Relaxed structures from a DFT study of interstitial P in PbS (Fm-3m)

They can include metastable forms and reference structures, such as a clean host or a free molecule. Learned potentials proposed many of the starting structures, and made any amorphous part.

A periodic cell (PPb27S27, charge +3), relaxed in r2SCAN+rVV10 with forces of up to 0.13 eV/Å left:
55
Lattice="8.9129 0 -8.9129 0 8.9129 -8.9129 8.9129 8.9129 0" pbc="T T T"
Pb 14.813 14.786 -17.739
S 11.829 11.912 -14.983
S 9.151 8.945 -14.921
Pb 8.999 11.902 -14.869
S 14.815 14.529 -14.868
Pb 11.947 14.783 -14.868
Pb 6.443 8.401 -14.35
S 11.819 14.938 -11.998
Pb 8.918 3.044 -11.864
S 8.816 6.022 -11.949
Pb 11.88 5.994 -11.877
S 11.821 8.969 -11.934
S 8.83 11.924 -11.948
S 14.8 11.889 -11.874
Pb 11.807 12.012 -11.892
Pb 5.922 5.918 -11.762
Pb 8.931 8.999 -11.838
Pb 5.896 11.902 -11.765
S 5.848 8.947 -11.618
Pb 11.596 8.948 -9.177
Pb 5.936 3.195 -9.084
S 11.635 12.179 -9.131
S 8.755 3.038 -8.95
Pb 11.815 3.064 -8.954
S 11.769 6.11 -8.999
S 2.854 9.086 -8.964
Pb 8.875 12.008 -8.967
Pb 11.797 14.944 -8.986
Pb 8.926 0.093 -8.899
S 5.825 5.974 -8.913
Pb 8.887 5.992 -8.895
S 8.818 8.973 -8.945
S 5.783 11.92 -8.926
S 8.775 14.944 -8.942
Pb 5.885 8.939 -8.839
S 14.762 8.911 -8.385
P 13.504 10.158 -7.193
S 2.952 5.99 -6.036
S 8.897 5.965 -5.981
Pb 3.021 8.955 -5.973
S 8.883 11.891 -5.976
S 5.912 2.316 -5.914
Pb 2.747 3.231 -5.919
Pb 0.097 5.915 -5.942
Pb 8.946 8.891 -5.872
S 12.36 8.884 -5.944
Pb 5.965 11.807 -5.905
Pb 6.04 5.871 -5.824
S 6.124 8.653 -5.722
S 2.912 3.034 -3.089
S 5.87 5.963 -2.966
S 8.861 8.965 -3.002
Pb 2.962 0.102 -2.914
Pb 8.926 5.991 -2.935
Pb 5.994 8.887 -2.925

A periodic cell (PPb27S27, charge +1), relaxed in r2SCAN+rVV10 with forces of up to 0.11 eV/Å left:
55
Lattice="8.9129 0 -8.9129 0 8.9129 -8.9129 8.9129 8.9129 0" pbc="T T T"
S 11.81 11.888 -14.932
S 14.843 14.85 -14.906
Pb 8.924 11.845 -14.836
Pb 14.808 11.857 -14.841
Pb 8.88 6 -14.738
S 8.885 8.872 -14.743
S 5.845 8.825 -11.979
S 14.733 11.836 -12.001
Pb 14.789 14.871 -11.952
Pb 11.852 5.98 -11.902
S 11.83 8.891 -11.911
Pb 11.894 11.855 -11.928
S 11.833 14.845 -11.898
Pb 8.835 2.978 -11.756
S 8.858 6.069 -11.827
Pb 8.857 8.861 -11.816
S 8.744 12.13 -11.673
P 7.83 11.222 -9.963
S 12.256 11.828 -9.153
S 6.125 12.153 -9.071
Pb 6.068 2.982 -8.996
S 6.005 6.075 -8.969
Pb 14.917 6.089 -8.964
Pb 5.999 8.861 -8.977
S 14.987 9.032 -8.97
S 11.964 5.894 -8.922
Pb 3.089 5.994 -8.948
Pb 0.059 8.896 -8.852
S 3.089 8.86 -8.946
Pb 11.937 8.854 -8.919
Pb 2.98 11.841 -8.913
S 8.973 14.828 -8.854
Pb 8.988 5.905 -8.843
S 9.128 2.842 -8.684
S 9.117 8.645 -8.725
Pb 9.593 12.202 -8.223
S 5.845 2.976 -6.062
Pb 11.862 5.931 -5.969
Pb 5.927 5.987 -5.976
Pb 2.965 8.885 -5.952
S 5.922 8.897 -5.993
S 11.875 8.933 -5.955
Pb 14.83 8.862 -5.974
Pb 2.996 2.96 -5.922
S 2.967 5.942 -5.947
S 8.904 5.906 -5.868
Pb 8.911 8.855 -5.892
S 8.672 11.84 -5.569
Pb 5.666 2.982 -3.255
S 2.848 2.968 -3.078
S 5.881 5.898 -3.034
Pb 5.909 8.901 -3.012
Pb 11.853 8.859 -3.004
Pb 8.866 6.076 -2.912
S 8.853 9.02 -2.848

A periodic cell (PPb27S27, charge +1), relaxed in r2SCAN+rVV10 with forces of up to 0.13 eV/Å left:
55
Lattice="8.9129 0 -8.9129 0 8.9129 -8.9129 8.9129 8.9129 0" pbc="T T T"
Pb 14.372 12.44 -15.444
Pb 11.793 8.924 -14.828
S 8.895 8.956 -14.778
S 11.746 11.84 -14.678
S 14.951 15.144 -14.73
Pb 5.975 11.798 -11.982
S 8.808 11.776 -11.968
Pb 8.932 8.844 -11.869
S 14.566 11.71 -11.915
Pb 11.719 11.81 -11.854
Pb 8.961 14.789 -11.866
S 11.93 14.79 -11.851
Pb 14.87 14.826 -11.888
S 8.946 5.848 -11.845
S 6.009 8.766 -11.778
S 11.95 8.807 -11.845
Pb 11.884 17.731 -11.832
S 6.12 11.739 -9.242
S 9.041 2.922 -8.96
Pb 5.986 8.88 -8.969
Pb 6.001 2.956 -8.883
S 5.99 5.893 -8.883
Pb 8.942 5.914 -8.919
S 11.934 5.936 -8.884
Pb 0.08 8.853 -8.889
S 3.046 8.889 -8.868
Pb 11.867 8.876 -8.905
Pb 9.008 11.849 -8.935
S 8.951 14.831 -8.885
Pb 11.912 14.811 -8.907
S 14.916 8.824 -8.83
S 8.976 8.857 -8.826
S 12.016 11.859 -8.841
S 6.001 3.206 -6.113
S 9.148 11.995 -6.138
Pb 3.005 2.997 -5.976
Pb 0.049 5.923 -5.954
Pb 5.944 5.957 -6.007
Pb 5.958 0.056 -5.936
Pb 8.899 2.982 -5.935
S 3.045 5.944 -5.912
S 8.959 6.024 -5.898
Pb 11.784 5.99 -5.931
Pb 9.009 8.95 -5.899
S 11.862 8.875 -5.904
S 5.843 9.332 -5.763
P 6.752 11.001 -4.697
Pb 2.942 5.891 -2.971
Pb 0.157 2.889 -2.908
S 2.91 2.887 -2.867
S 5.978 5.834 -2.92
Pb 5.933 8.655 -2.76
S 9.028 8.749 -2.84
Pb 5.975 5.909 -0.077
Pb 2.961 2.934 -0.044

A periodic cell (PPb27S27, atomic moments summing to 0.6 μB), relaxed in r2SCAN+rVV10 with forces of up to 0.13 eV/Å left:
55
Lattice="8.9129 0 -8.9129 0 8.9129 -8.9129 8.9129 8.9129 0" pbc="T T T"
Pb 14.846 14.831 -17.623
S 8.891 8.917 -14.925
S 11.853 11.862 -14.926
S 14.895 14.828 -14.818
S 8.879 5.922 -11.97
Pb 11.69 5.915 -11.955
Pb 14.917 9.191 -11.983
S 14.949 12.02 -12.024
Pb 5.981 5.985 -11.944
S 5.898 8.895 -11.932
Pb 8.956 8.94 -11.917
S 11.826 8.921 -11.948
S 9.034 11.803 -11.944
Pb 11.892 11.878 -11.924
S 12.086 14.813 -11.949
Pb 5.883 11.707 -11.836
Pb 9.152 14.907 -11.818
S 5.841 5.941 -9.118
S 8.876 2.966 -8.974
S 11.785 5.96 -8.96
S 2.931 8.934 -8.982
S 8.865 8.928 -8.969
Pb 11.887 8.898 -8.965
S 5.899 11.889 -9.013
S 11.835 11.895 -8.974
Pb 11.883 14.85 -8.981
S 8.799 14.855 -8.968
Pb 11.856 2.962 -8.929
Pb 8.924 5.947 -8.928
Pb 5.932 8.898 -8.944
Pb 17.805 8.928 -8.919
S 14.808 8.958 -8.934
Pb 8.929 11.877 -8.946
Pb 14.852 11.873 -8.946
Pb 5.881 5.95 -6.237
S 5.912 2.896 -6.119
S 8.984 5.939 -6.065
S 2.999 5.933 -6.006
Pb 11.863 5.931 -5.988
Pb 2.942 8.91 -5.977
S 5.916 8.89 -5.97
Pb 8.92 8.898 -5.988
S 11.86 8.913 -6.005
Pb 14.847 8.933 -6.018
Pb 5.954 11.897 -5.991
S 8.886 11.877 -6.006
Pb 11.891 11.87 -6.006
Pb 8.907 14.852 -5.962
Pb 8.903 2.994 -5.944
P 6.611 5.339 -3.667
S 3.034 2.937 -3.045
Pb 0.032 2.994 -3
S 8.852 8.908 -3.032
Pb 11.904 8.887 -3.019
S 5.465 6.52 -2.487

A periodic cell (PPb27S27, atomic moments summing to 0.6 μB), relaxed in r2SCAN+rVV10 with forces of up to 0.16 eV/Å left:
55
Lattice="8.9129 0 -8.9129 0 8.9129 -8.9129 8.9129 8.9129 0" pbc="T T T"
Pb 11.867 11.871 -17.783
S 9.416 9.248 -15.374
S 11.823 11.92 -14.859
S 14.767 14.702 -14.902
Pb 8.873 5.934 -14.778
Pb 14.84 11.882 -14.848
Pb 11.879 14.82 -14.825
P 8.059 8.524 -14.022
Pb 5.986 5.973 -11.904
S 11.842 8.892 -11.905
Pb 5.948 11.841 -11.866
Pb 11.932 11.923 -11.858
S 14.835 11.887 -11.91
Pb 8.912 14.835 -11.872
S 11.874 14.822 -11.875
Pb 8.933 2.973 -11.849
S 8.92 5.791 -11.823
Pb 2.978 8.897 -11.841
S 5.801 8.886 -11.77
S 8.921 11.838 -11.829
Pb 9.06 9.025 -11.569
S 5.906 11.881 -8.955
Pb 5.948 3.011 -8.943
S 8.881 2.989 -8.915
Pb 2.97 5.93 -8.886
S 5.903 5.921 -8.947
Pb 8.913 5.904 -8.882
S 11.853 5.929 -8.918
S 2.974 8.903 -8.929
Pb 5.896 8.894 -8.926
Pb 11.855 8.899 -8.887
S 14.87 8.909 -8.911
S 11.848 11.868 -8.92
Pb 5.932 14.812 -8.9
S 8.87 14.844 -8.94
S 8.902 8.92 -8.795
Pb 8.913 11.925 -8.834
Pb 14.523 9.035 -6.11
S 5.832 2.927 -5.996
Pb 2.913 3.02 -5.915
Pb 8.882 3.063 -5.881
S 2.972 5.945 -5.929
Pb 5.958 5.929 -5.914
S 8.892 5.959 -5.949
S 6.031 8.807 -5.895
Pb 3.207 8.863 -5.896
Pb 8.891 8.931 -5.932
S 11.733 8.933 -5.942
S 8.822 11.887 -5.909
S 8.821 8.806 -3.076
S 2.964 2.959 -2.977
S 5.923 5.908 -2.996
Pb 5.949 8.905 -2.988
Pb 2.988 5.899 -2.932
Pb 8.875 8.862 -0.252

A periodic cell (PPb27S27, charge -1), relaxed in r2SCAN+rVV10:
55
Lattice="8.9129 0 -8.9129 0 8.9129 -8.9129 8.9129 8.9129 0" pbc="T T T"
Pb 14.932 14.932 -17.792
S 8.799 8.955 -14.885
S 14.813 14.842 -14.888
Pb 8.955 6.002 -14.795
Pb 5.915 8.94 -14.798
Pb 11.861 8.929 -14.816
S 11.81 11.91 -14.757
Pb 14.878 11.919 -14.805
Pb 11.958 14.847 -14.761
S 8.921 6.078 -11.979
S 14.819 11.85 -12.035
S 8.925 11.962 -11.998
S 5.871 8.884 -11.928
S 11.811 8.924 -11.926
Pb 8.904 9.019 -11.872
Pb 14.848 8.964 -11.886
Pb 11.88 11.887 -11.888
Pb 8.968 14.902 -11.858
S 11.881 14.879 -11.925
Pb 6.023 5.996 -11.783
Pb 2.94 8.931 -11.811
Pb 8.851 3.15 -11.72
P 8.116 3.822 -9.072
S 5.885 6.233 -8.952
S 8.626 9.129 -8.985
S 6.162 12.161 -9.05
S 8.929 14.846 -8.986
S 12.012 5.581 -8.949
Pb 2.991 5.894 -8.852
S 2.747 8.609 -8.935
Pb 11.849 8.877 -8.861
Pb 5.908 9.008 -8.891
S 14.632 9.13 -8.948
S 11.635 11.591 -8.857
Pb 3.421 11.763 -8.861
Pb 14.494 11.947 -8.865
Pb 8.812 17.67 -8.894
S 9.687 2.47 -8.774
Pb 8.911 11.945 -8.839
Pb 9.243 6.24 -8.742
S 5.817 2.934 -5.976
Pb 8.916 3.038 -5.996
Pb 6.011 5.964 -5.968
S 5.845 8.876 -5.963
S 2.927 5.955 -5.948
S 8.883 6.05 -5.929
S 11.784 8.91 -5.938
Pb 8.901 9.011 -5.851
S 8.809 11.962 -5.893
Pb 2.951 2.955 -5.841
S 5.925 5.946 -3.053
Pb 5.992 3.047 -2.994
S 8.835 8.965 -3.011
S 2.999 2.984 -2.939
Pb 3.045 5.922 -2.944

A periodic cell (PPb27S27, charge -1), relaxed in r2SCAN+rVV10:
55
Lattice="8.9129 0 -8.9129 0 8.9129 -8.9129 8.9129 8.9129 0" pbc="T T T"
Pb 14.843 14.809 -17.782
Pb 11.802 11.888 -17.557
S 8.919 8.943 -14.873
S 14.857 14.857 -14.898
Pb 5.979 8.89 -14.811
Pb 8.973 11.92 -14.834
S 11.981 11.932 -14.765
Pb 11.941 14.884 -14.815
S 9.154 12.01 -12.054
S 8.847 6.089 -11.932
S 5.921 8.761 -11.907
Pb 8.938 8.911 -11.881
S 11.805 8.919 -11.947
Pb 6.377 11.892 -11.906
Pb 11.911 11.883 -11.876
Pb 8.972 14.91 -11.868
S 11.875 14.974 -11.93
Pb 5.945 5.954 -11.844
Pb 14.81 8.861 -11.847
Pb 17.547 11.866 -11.838
S 14.652 11.737 -11.719
S 11.717 11.813 -9.071
S 8.775 2.96 -9.018
S 8.813 14.857 -8.954
S 5.859 5.912 -8.939
S 11.773 5.888 -8.921
Pb 2.973 5.953 -8.919
Pb 8.903 5.964 -8.903
S 2.869 8.82 -8.936
Pb 5.892 8.936 -8.892
S 8.816 8.893 -8.909
Pb 11.859 8.902 -8.942
S 14.771 8.85 -8.91
Pb 17.801 8.901 -8.9
Pb 8.891 11.889 -8.908
Pb 14.809 11.856 -8.932
S 5.831 11.836 -8.657
S 8.975 11.936 -6.135
Pb 11.993 11.887 -6.124
S 2.971 6.041 -6.035
S 8.907 6 -5.993
S 5.961 8.887 -5.951
S 11.91 8.92 -6.035
Pb 0.073 5.949 -5.915
Pb 5.995 5.954 -5.91
Pb 2.996 8.91 -5.914
Pb 8.952 8.964 -5.942
Pb 6.01 11.884 -5.896
S 6.014 2.945 -5.772
P 2.296 3.281 -3.556
S 5.974 5.833 -3.03
S 8.796 8.952 -2.966
Pb 11.855 8.952 -2.998
Pb 2.997 5.904 -2.942
S 3.803 2.681 -2.305

A periodic cell (PPb27S27, charge -1), relaxed in r2SCAN+rVV10:
55
Lattice="8.9129 0 -8.9129 0 8.9129 -8.9129 8.9129 8.9129 0" pbc="T T T"
S 8.911 8.934 -14.96
S 14.852 14.907 -15.008
Pb 8.954 6.009 -14.874
S 11.851 11.899 -14.901
Pb 5.97 8.904 -14.835
Pb 11.936 8.982 -14.808
Pb 11.942 14.841 -14.802
P 14.12 11.901 -12.614
S 8.873 5.981 -12.011
S 5.862 8.792 -11.965
Pb 11.903 6.004 -11.858
Pb 2.992 8.904 -11.86
Pb 8.849 8.91 -11.898
S 11.744 8.876 -11.882
Pb 14.806 9.11 -11.935
S 8.69 11.914 -11.937
Pb 14.825 14.724 -11.916
S 11.732 14.907 -11.889
Pb 11.584 11.907 -11.748
S 15.585 11.906 -11.162
S 5.87 11.916 -9.133
S 5.81 5.98 -8.956
Pb 14.844 6.014 -8.97
Pb 5.928 8.911 -8.979
S 8.819 8.937 -9.002
Pb 8.851 11.919 -8.977
S 8.815 14.887 -9.006
Pb 8.876 0.077 -8.948
S 8.918 2.998 -8.884
Pb 11.858 3.002 -8.866
Pb 8.883 5.935 -8.942
Pb 2.951 6.008 -8.877
S 11.769 5.963 -8.919
S 2.862 8.936 -8.916
Pb 11.863 8.909 -8.878
S 14.729 8.935 -8.943
S 11.813 11.905 -8.888
Pb 5.828 3.005 -8.59
Pb 6.082 11.909 -6.24
S 8.907 5.964 -6.053
S 5.946 8.876 -6.082
Pb 8.965 3.002 -5.966
S 2.949 5.969 -5.965
Pb 8.951 8.909 -5.963
S 11.866 8.916 -5.961
S 8.947 11.905 -5.999
Pb 3.017 2.997 -5.901
Pb 5.972 6.004 -5.924
S 5.946 2.972 -5.821
Pb 0.332 3.005 -3.09
S 5.847 6.09 -3.067
S 8.885 8.933 -3.092
S 3.098 2.973 -2.981
Pb 5.924 3.018 -2.99
Pb 8.857 6.013 -2.981

A periodic cell (PPb27S27, charge +1), relaxed in r2SCAN+rVV10 with forces of up to 0.11 eV/Å left:
55
Lattice="8.9129 0 -8.9129 0 8.9129 -8.9129 8.9129 8.9129 0" pbc="T T T"
S 11.747 11.702 -14.99
S 8.868 8.868 -14.873
S 15.054 14.828 -14.871
P 13.792 14.021 -12.949
S 9.181 5.854 -12.046
S 5.86 9.19 -11.96
Pb 9.003 8.936 -11.915
S 11.857 8.896 -11.93
Pb 14.886 8.926 -11.851
S 8.893 11.822 -11.935
Pb 11.75 11.772 -11.911
S 14.828 12.348 -11.919
S 11.865 14.832 -11.686
Pb 6.501 6.48 -11.326
S 8.854 2.953 -8.972
S 2.951 8.87 -8.956
S 11.832 11.802 -8.996
S 8.827 14.836 -8.995
Pb 8.939 5.914 -8.889
S 11.779 5.875 -8.894
Pb 14.843 5.95 -8.915
S 8.886 8.914 -8.941
Pb 11.863 8.879 -8.912
S 14.829 8.895 -8.936
S 5.89 11.826 -8.936
Pb 8.918 11.855 -8.911
Pb 11.825 14.802 -8.858
Pb 5.908 2.971 -8.841
Pb 5.911 8.937 -8.826
S 5.776 5.858 -8.654
Pb 11.726 5.847 -6.101
Pb 5.918 11.774 -6.078
S 5.856 2.924 -5.977
Pb 8.889 2.89 -6.006
S 8.934 5.873 -6.045
Pb 2.92 8.841 -5.993
S 11.845 8.796 -5.981
S 5.896 8.895 -5.968
Pb 8.914 8.879 -5.963
Pb 14.838 8.889 -5.95
S 8.827 11.799 -5.994
Pb 11.858 11.808 -5.968
Pb 8.971 14.802 -6
S 3.033 5.818 -5.884
Pb 5.893 5.905 -5.864
S 2.941 2.924 -3.055
Pb 0.074 2.967 -3.005
Pb 5.939 3.037 -2.975
Pb 3.053 5.898 -3.021
Pb 8.912 5.946 -2.983
S 8.888 8.893 -2.998
Pb 11.871 8.884 -2.986
S 6.053 6.171 -2.865
Pb 2.907 2.89 -0.024
Pb 8.889 8.874 -0.024

A periodic cell (PPb27S27, charge +3), relaxed in r2SCAN+rVV10 with forces of up to 0.16 eV/Å left:
55
Lattice="8.9129 0 -8.9129 0 8.9129 -8.9129 8.9129 8.9129 0" pbc="T T T"
Pb 14.916 14.907 -17.796
S 11.639 11.597 -15.093
S 8.787 8.824 -14.882
Pb 8.89 11.776 -14.921
S 14.806 14.85 -14.362
P 13.569 13.59 -13.17
S 11.877 8.875 -11.977
S 9.167 5.914 -11.944
Pb 9.014 8.958 -11.886
S 5.914 9.257 -11.908
Pb 11.682 11.648 -11.876
S 8.906 11.885 -11.924
S 14.876 12.543 -11.865
S 12.385 14.854 -11.932
Pb 14.955 9.009 -11.785
Pb 8.949 14.904 -11.826
Pb 6.436 6.472 -11.396
S 11.842 11.821 -9.063
S 8.843 2.943 -8.98
S 11.861 5.891 -8.989
S 2.941 8.825 -9.036
S 8.848 8.841 -8.976
Pb 8.954 5.887 -8.874
Pb 0.022 8.887 -8.893
Pb 11.888 8.882 -8.914
S 14.812 8.903 -8.919
Pb 2.906 11.773 -8.934
Pb 8.926 11.834 -8.903
S 5.902 11.89 -8.92
S 8.884 14.811 -8.94
Pb 11.879 14.772 -8.877
Pb 5.907 2.97 -8.808
Pb 5.941 8.962 -8.812
S 5.88 5.918 -8.665
Pb 11.619 5.916 -6.208
Pb 5.953 11.65 -6.144
S 5.801 2.941 -5.972
S 2.891 5.771 -6.024
S 8.838 5.888 -5.965
S 11.785 8.736 -6.037
Pb 2.898 8.841 -6.018
S 8.762 11.818 -5.983
Pb 11.83 11.796 -6
Pb 5.903 0.077 -5.872
Pb 5.897 5.931 -5.878
S 5.847 8.877 -5.949
Pb 8.913 8.88 -5.941
Pb 8.952 14.772 -5.948
S 2.941 2.938 -3.112
Pb 3.039 0.074 -3.008
Pb 0.105 2.967 -3.006
Pb 5.955 3.068 -2.958
Pb 3.037 5.924 -3.018
S 8.908 8.901 -3.014
S 6.146 6.223 -2.771

A periodic cell (PPb27S27, charge +2, atomic moments summing to 0.6 μB), relaxed in r2SCAN+rVV10 with forces of up to 0.18 eV/Å left:
55
Lattice="8.9129 0 -8.9129 0 8.9129 -8.9129 8.9129 8.9129 0" pbc="T T T"
P 12.557 11.181 -15.53
Pb 17.75 14.854 -14.887
Pb 5.96 8.934 -14.846
S 9.001 8.935 -14.849
S 14.79 14.806 -14.819
S 11.492 12.452 -14.423
S 11.898 8.942 -11.974
S 8.948 5.942 -11.888
Pb 5.931 5.965 -11.852
S 5.942 8.926 -11.857
Pb 8.863 8.908 -11.855
S 8.924 11.893 -11.877
S 14.855 11.888 -11.868
Pb 17.809 11.886 -11.886
Pb 11.874 5.947 -11.844
Pb 2.96 8.875 -11.837
Pb 5.983 11.886 -11.83
S 11.905 14.866 -11.846
Pb 11.907 11.879 -11.648
S 2.942 8.844 -8.99
Pb 11.845 8.919 -8.955
Pb 8.839 11.876 -8.965
Pb 11.84 14.88 -8.983
S 8.918 2.973 -8.905
S 5.937 5.932 -8.877
Pb 8.841 5.964 -8.948
Pb 5.901 8.93 -8.893
S 8.913 8.923 -8.903
S 14.822 8.922 -8.858
S 5.972 11.889 -8.918
Pb 14.821 11.874 -8.888
S 8.92 14.847 -8.894
S 11.882 5.863 -8.829
S 11.894 11.846 -8.818
Pb 8.691 2.966 -5.979
Pb 11.907 6.246 -6.016
Pb 8.851 8.878 -5.956
S 11.958 9.081 -6.008
Pb 2.97 3.013 -5.944
S 5.864 2.953 -5.925
S 2.947 5.92 -5.887
Pb 5.987 5.968 -5.942
S 8.905 5.96 -5.934
Pb 2.854 8.677 -5.859
S 6.029 8.856 -5.892
S 9.003 11.893 -5.938
Pb 6.205 11.92 -5.83
S 2.983 2.978 -3.049
Pb 8.895 5.923 -2.991
Pb 5.966 8.886 -2.956
S 8.929 8.931 -2.97
S 5.955 5.938 -2.945
Pb 2.84 2.989 -0.263
Pb 5.927 5.922 -0.017
Pb 8.863 8.877 -0.048

A periodic cell (PPb64S64, charge +1), relaxed in r2SCAN+rVV10 with forces of up to 0.10 eV/Å left:
129
Lattice="-11.8838 0 11.8838 0 11.8838 11.8838 -11.8838 11.8838 0" pbc="T T T"
Pb -5.917 2.977 2.982
S -2.962 2.972 2.952
Pb -0.091 2.951 2.957
S -5.97 5.941 2.956
S -8.909 8.776 2.952
Pb -8.997 11.597 2.987
S -11.83 11.826 2.965
S -8.908 11.968 5.848
S -6.002 2.973 5.945
Pb -5.92 5.94 5.931
S -2.966 5.947 5.931
S -11.875 8.905 5.924
Pb -8.897 8.879 5.95
S -5.944 8.908 5.929
Pb -17.809 11.883 5.938
S -14.846 11.878 5.92
Pb -11.897 11.887 5.939
Pb -14.837 14.849 5.931
S -11.958 14.84 5.933
S -8.913 5.992 5.963
Pb -8.827 14.784 6.266
S -8.895 2.974 8.838
S -11.874 5.941 8.894
S -5.936 5.942 8.893
Pb -2.955 5.946 8.89
Pb -8.905 5.991 8.861
Pb -17.797 8.909 8.902
S -14.841 8.909 8.895
Pb -11.894 8.911 8.891
S -8.898 8.918 8.905
Pb -5.906 8.912 8.901
S -2.955 8.91 8.895
Pb -8.896 11.847 8.945
S -17.803 11.885 8.894
Pb -14.843 11.871 8.901
S -11.859 11.881 8.899
S -5.928 11.882 8.894
Pb -17.769 14.852 8.893
S -14.827 14.851 8.883
Pb -11.897 14.853 8.914
S -11.875 17.818 8.9
S -8.884 14.858 9.07
Pb -9.065 3.076 11.59
S -11.817 2.984 11.801
S -20.77 11.802 11.816
S -8.888 11.827 11.835
S -17.668 14.862 11.839
S -14.852 5.929 11.863
S -8.914 5.854 11.923
Pb -17.814 5.953 11.878
Pb -11.921 5.975 11.877
S -17.798 8.911 11.874
Pb -14.853 8.922 11.867
S -11.854 8.916 11.864
S -5.921 8.913 11.868
Pb -2.958 8.91 11.863
Pb -8.904 8.966 11.855
Pb -17.82 11.902 11.887
S -14.834 11.868 11.857
Pb -11.877 11.889 11.871
Pb -5.895 11.872 11.865
S -2.944 11.879 11.866
S -11.758 14.845 11.853
Pb -14.825 14.853 11.857
Pb -8.88 14.859 11.939
S -5.849 14.853 11.895
Pb -17.791 17.808 11.866
S -14.841 17.825 11.87
Pb -11.874 17.816 11.862
S -8.899 17.768 11.909
S -11.858 20.789 11.86
P -20.382 14.176 14.119
Pb -14.839 5.947 14.84
S -11.936 5.951 14.832
Pb -8.874 6.26 14.81
Pb -17.783 8.9 14.842
S -14.837 8.903 14.838
Pb -11.898 8.936 14.841
Pb -5.906 8.945 14.843
S -17.733 11.848 14.838
Pb -14.847 11.878 14.836
S -11.815 11.872 14.836
S -5.872 11.9 14.836
Pb -2.976 11.872 14.842
Pb -17.734 14.848 14.782
S -14.733 14.825 14.81
Pb -11.875 14.848 14.823
Pb -14.846 17.805 14.833
S -11.923 17.799 14.839
Pb -8.901 17.794 14.847
S -17.883 17.856 14.821
Pb -11.911 20.74 14.838
S -14.845 20.782 14.837
S -8.892 9.069 14.856
Pb -8.897 11.929 14.862
S -8.86 14.863 14.894
S -21.12 15.474 15.499
Pb -14.837 8.902 17.81
S -11.883 8.91 17.804
Pb -17.791 11.874 17.785
S -14.842 11.888 17.81
Pb -11.873 11.87 17.798
S -8.904 11.944 17.79
S -17.895 14.839 17.844
Pb -14.843 14.843 17.781
S -11.935 14.851 17.78
Pb -8.903 14.853 17.785
Pb -23.746 17.802 17.789
Pb -17.854 17.818 17.804
S -14.86 17.82 17.805
Pb -11.905 17.828 17.809
Pb -20.786 20.809 17.846
S -17.822 20.796 17.817
Pb -14.85 20.785 17.813
S -20.801 17.91 17.869
Pb -11.932 14.854 20.716
Pb -11.887 8.905 20.774
Pb -14.838 11.869 20.78
S -11.864 11.877 20.779
Pb -17.774 14.851 20.816
S -14.839 14.852 20.767
S -17.82 17.825 20.777
Pb -14.854 17.833 20.772
Pb -20.789 17.857 20.797
S -20.782 20.795 20.787
Pb -20.776 23.723 20.791
Pb -14.868 14.856 23.746
Pb -20.78 20.781 23.73
Pb -23.728 23.748 23.738
